Compound & Space group & Case & Functional & Remark & Result & experiment \\
\hline
GeO$_2$ & Pa-3, cubic & - & MACE-MPA-0 (machine-learned potential) & - & formation energy -1.56 eV/atom & GeO2 (phase not stated): formation enthalpy -580 kJ/mol (298 K) \\
TiCoO$_3$ & R-3, rhombohedral & - & LDA+U & - & largest spin moment on one atom 2.660 μB & ordered moment 3.08 μB (ilmenite, for Co, 1.5 K, neutron powder diffraction) \\
NbTa$_2$C$_3$ & C2/m, monoclinic & (1 0 0) slab, film thickness 6.7 Å & DFT (PBEsol) & - & surface energy 1.80 J/m2 & - \\
Al$_2$NiPt & I4/mmm, tetragonal & - & SevenNet-0 (machine-learned potential) & - & volume 13.4 Å³/atom & - \\
GaMnNi$_2$ & - & (100) thin film, thickness ≈ 8 Å, indexed as {110} in the underlying tetragonal cell, Re substituted for the outermost Mn & DFT (PBE) & - & work function 4.87 eV & - \\
ZrCo6Si2Ge4 & P-6m2 & - & WC & - & formation energy -0.49 eV/atom & - \\
PtS2 & P-3m1 & sheet, 2 layers & PBE+D3(BJ) & - & ionization energy 5.51 eV & - \\
orthorhombic NiTiSi & Pnma, orthorhombic & (0 0 1) slab, film thickness 3.5 Å & DFT (PBE) & - & work function 3.85 eV & - \\
GaVC₂ & P6₃mc & (112̄0) slab, 8.2 Å film & revPBE & - & ionization energy 4.05 eV & - \\
GeBi2S2Te2 & R3m & - & rev-vdW-DF2 & - & volume 28.4 Å³/atom & - \\
ordered Hf$_{0.5}$Zr$_{0.5}$NI & R3m, rhombohedral & neutral zirconium-site vacancy, supercell of 24 atoms & PBE+D3(BJ) & doubtful: the moment doesn't fit the electron count, so bands are partly filled on this k-mesh & net spin moment of the cell 1.259 μB; largest spin moment on one atom 0.389 μB & - \\
TiTaCAl & R3m, rhombohedral & - & optB88-vdW & - & density of states within about 0.2 eV of the Fermi level 0.328 states/eV per atom; mean Fermi velocity 3.554 10⁵ m/s & - \\
WSTe & R3m & sheet, 1 layer & HSE06@PBE & - & calculated band gap 1.82 eV & - \\
Pd3P & - & (010) film, about 7 Å thick & DFT (PBE) & - & work function 4.70 eV & - \\
ordered FeS$_{0.5}$Te$_{0.5}$ & - & 2D form & WC & doubtful & density of states within about 0.4 eV of the Fermi level 0.764 states/eV per atom & - \\
In2Ga3As5 & R3m & (11-20) surface, 8.2 Å film & DFT (PBE) & - & calculated band gap 1.05 eV & Ga0.6In0.4As (alloy, F-43m): band gap 0.9 eV (polycrystal, direct, n-type, extrapolated to 0 K, optical absorption) \\